Computed values

GGA-PBE predicts that the ordered Mg0.5Cd0.5S(11-20) surface in R-3m, rhombohedral (3.8 Å thick) has an ionization energy of 5.7 eV.
GGA-PBE predicts that the ZrO2(100) surface in P4_2/nmc, tetragonal (9.0 Å thick) has an ionization energy of 4.9 eV.
LDA predicts that the ordered PbS0.8Se0.2(11-20) surface in R-3m, rhombohedral (8.4 Å thick) has an ionization energy of 4.7 eV.
PBE+D4 predicts that the orthorhombic AgCsCl2(001) surface (11.6 Å thick) has an ionization energy of 5.5 eV.
PW91 predicts that the hexagonal GeO2(0001) surface (13.4 Å thick) has an ionization energy of 8.2 eV.
PBE0@PBE gives a sheet of InS in P63/mmc (2 layers) an ionization energy of 6.9 eV.
LAK gives the rhombohedral GeTe(11-20) surface (4.2 Å thick) an ionization energy of 4.7 eV.
GGA-PBEsol predicts that the ordered Ge0.5Si0.5O2(010) surface in Pc, monoclinic (14.1 Å thick) has an ionization energy of 8.0 eV.
BLYP predicts that the (010) surface of MgV2O6 in C2/m (5.2 Å film) has an ionization energy of 7.3 eV.
vdW-DF-cx predicts that the ordered Ga0.4Al0.6Sb(11-20) surface in Cm, monoclinic (8.7 Å thick) has an ionization energy of 4.8 eV.
GGA-PBE gives the GaIn2Sb3(100) surface in I-4m2, tetragonal (6.9 Å thick) an ionization energy of 4.5 eV.
r²SCAN+D3(BJ)+SOC predicts that the GaAs(110) surface (16.3 Å thick) has an ionization energy of 5.1 eV. As measured, it has an ionisation energy of 5.47 eV (single crystal, (110) face, cleaved surface, photoelectric yield spectra).
GGA-PBEsol gives the (0001) surface of GaAlO3 in R-3 (17.9 Å film) an ionization energy of 6.5 eV.
r²SCAN gives the ZnTe(110) surface (8.7 Å thick) an ionization energy of 5.5 eV. In experiments on the (110) surface of ZnTe (F-43m), the ionisation energy is 5.76 eV ((110) face).
GGA-PBE predicts that a (11-20) film of CaAl2Si2 (about 8 Å thick, with Mg for the outermost Ca) has an ionization energy of 4.3 eV.
GGA-PBEsol predicts that the (11-20) surface of Mg3P2 in P-3m1 (8.3 Å film) has an ionization energy of 4.4 eV.
HSE03 predicts that a two-dimensional crystal of As2Se3 in C2/m, monoclinic (number of layers: 4) (remark: doubtful: the step to a band edge, which was taken from another method's bands, may not hold here) has an ionization energy of 5.4 eV.
GGA-PBEsol gives a (001)-oriented film of ZrSiO4 (around 8 Å in thickness) an ionization energy of 7.4 eV.
GGA-PBE gives the (11-20) surface of KO3Br in R3m (12.1 Å film) an ionization energy of 6.6 eV.
r²SCAN predicts that the (11-20) surface of Ba2PCl in R-3m (11.4 Å film) has an ionization energy of 3.0 eV.
PBE0@PBE predicts that a neutral O vacancy in a sheet of H2CdO2 (35-atom cell) (remark: doubtful) has an ionization energy of 5.7 eV.
revPBE gives the ordered Hf0.5Zr0.5O2(001) surface in P2_1/m, monoclinic (21.4 Å thick) (remark: doubtful: the cells may differ in a second way, such as a distortion that only some of them made, so their differences needn't come from the stated change) an ionization energy of 5.7 eV.
PBEsol+D3 predicts that a two-dimensional crystal of β-InSe (layer number N = 1) has an ionization energy of 6.0 eV.
PBE+D3(BJ) gives a sheet of InGaSe2 in R3m (3 layers) (remark: doubtful) an ionization energy of 5.6 eV.